Crystal & Space group & Case & expt. & Theory & Remark & Result \\
\hline
9R-BaRuO3 & - & - & - & RPBE & - & spin moment at the Ru site 0.80 μB \\
cubic Laves phase CeAl2 & - & - & a = 8.066 Å (single crystal, X-ray powder diffraction) & r2SCAN+rVV10 & - & lattice parameter a 7.960 angstrom \\
Mn2Al3Si3O11(OH)3 & P21/m & - & - & revPBE+D3 & D3 may have made this false & lattice parameter a 8.654 angstrom; lattice parameter b 5.765 angstrom; lattice parameter c 9.673 angstrom; unit cell parameter beta 109.01 ° \\
Na2Te & Fm-3m & cell and ions relaxed in r2SCAN+rVV10 & - & G0W0 from PBE & - & theoretical direct band gap 3.64 eV \\
Cs2AgVS4 & Fddd & cell and ions relaxed in r2SCAN+rVV10 & - & G0W0 from r2SCAN, plus r2SCAN's shift by spin-orbit coupling & - & theoretical band gap 2.89 eV \\
Na2Be4(B2O5)(BO3)2 & P1 & - & - & vdW-DF2 & - & volume 10.0 Å3/atom \\
foordite SnNb2O6 & - & - & volume = 12.87 Å³/atom (diffraction) & AM05 & - & volume 13.0 Å3/atom \\
alpha-BiB3O6 & C2 & - & volume = 11.13 Å³/atom (diffraction) & r2SCAN+rVV10 & - & volume 10.8 Å3/atom \\
vacancy-ordered double perovskite Cs2TeBr6 & - & cell and ions relaxed in r2SCAN+rVV10 & - & r2SCANh & - & theoretical direct band gap 2.86 eV \\
paratellurite (TeO2) & - & - & formation enthalpy = -77.1 kcal/mol (298 K) & optB86b-vdW & - & formation energy -1.12 eV per atom \\
rutile MgF2 & - & - & - & revPBE & the highest of several in any direction & long-wavelength LO phonon frequency ω_LO 575 cm-1 \\
CsCl-type LaAg & Pm-3m & - & C44 = 20.9 GPa (270 K, elastic constant measurement) & BLYP & - & C33 60.9 GPa; C44 17.4 GPa; C66 17.4 GPa \\
PbFeO(BO3) & Pnma & - & - & DFT (PBEsol) & - & C33 138 GPa; C44 65.8 GPa; C66 31.3 GPa \\
CsSmCdSe3 & Cmcm & on the r2SCAN+rVV10 structure & band gap = 2.45 eV (single crystal, (001) face) & PBE0 & 4f levels left out & theoretical band gap 3.70 eV \\
yttrium gallium garnet (Y3Ga5O12) & - & - & bulk modulus = 175 GPa (garnet, single crystal, from measured elastic constants, Brillouin scattering) & rVV10 & - & incompressibility 157 GPa \\
C16 Zr2Ni & I4/mcm & - & volume = 18.47 Å³/atom (diffraction) & rev-vdW-DF2 & - & volume 18.0 Å3/atom \\
GdPd3 & Pm-3m & - & formation enthalpy = -319 kJ/mol (powder, direct synthesis calorimetry) & vdW-DF-cx & - & formation energy -0.86 eV per atom \\
CoF2 & P4_2/mnm & - & - & B3LYP & in its own antiferromagnetic order & magnetic moment 0.00 μ_B/atom \\
monoclinic HfO2 & P2_1/c & - & volume = 11.53 Å³/atom (diffraction) & PBE+D3 & - & volume 11.6 Å3/atom \\
LuNi2B2C & I4/mmm & - & - & rVV10 & - & magnetic moment 0.00 μ_B/atom \\
A15 Cr3Ga & Pm-3n & - & - & revPBE & - & spin moment at the Cr site 0.00 μB \\
D03 Fe3Ga & - & - & - & revPBE & - & formation energy -0.08 eV per atom \\
CoP & Pnma & - & - & r2SCAN+rVV10 & - & spin moment at the Co site 0.31 μB \\
FeSi2 & Cmce & - & Debye temperature = 618 K (β, powder, 300 to 850 K, from temperature dependence of Mössbauer absorption area, Mössbauer f-factor) & HSE06+D3 & - & θ_Debye 811 K \\